crystal & space group & case & theory & remark & computed smallest direct gap [eV] & experimental value \\
\hline
ordered W0.5Mo0.5S2 & - & 2D sheet & HSE06@PBE & - & 2.416 & - \\
LiNbO3-type ZnSnO3 & R3c & -1% uniaxial strain along [11-20] & PBE0@PBE & - & 3.808 & unstrained ZnSnO3 (R3c): band gap 3.4 eV \\
SnSiO4 & P21212 & - & PBEsol & - & 2.483 & - \\
K2SiF6 & Fm-3m & - & GW (G0W0@PBE) & - & 12.41 & optical gap 9.6 eV (powder, 7.3 K, exciton peak in synchrotron VUV luminescence excitation spectrum) \\
gold copper chloride AuCuCl2 & P4/mmm & - & PBE & doubtful & 0.966 & - \\
TiRuTe & F-43m & +1.5% biaxial strain in the (111) plane & rSCAN & - & 1.416 & - \\
2H-WS2 & P63/mmc & - & GFN1-xTB (tight binding) & - & 2.151 & smallest direct gap 2.0 eV (300 K, A exciton transition energy, exciton binding not added) \\
aluminum indium nitride AlIn2N3 & P-3m1 & - & GW (G0W0@PBEsol) & - & 1.591 & - \\
BaTaSbO6 & F-43m & - & PBE & - & 2.414 & - \\
ZnP2O6 & Cc & +2% biaxial strain parallel to (001) & PBEsol & - & 4.759 & - \\
MgZnO2 & R-3m & -4.5% biaxial strain in the (0001) plane & r2SCAN & - & 3.943 & MgZnO2 (alloy, P63mc): band gap 4.5 eV (film) \\
ordered Sn0.2Si0.8 & R3m & +2.4% biaxial strain parallel to (0001) & HSE06 & - & 0.680 & - \\
ordered PbZr0.5Ti0.5S3 & Amm2 & - & PBE & - & 0.987 & - \\
Sb2SeTe2 & - & 2D sheet, biaxial strain ε∥ = +1.6% & WC & - & 0.809 & - \\
sodium vanadium oxide Na3VO4 & I-42m & biaxially strained by +2.4% in the (001) plane, cell otherwise fixed & r²SCAN0 & - & 6.681 & - \\
Se & P3121 & at 1.5 GPa & PBE+D3 & - & 0.418 & Se (P21/c) at ambient pressure: optical gap 2.25 eV (optical absorption edge) \\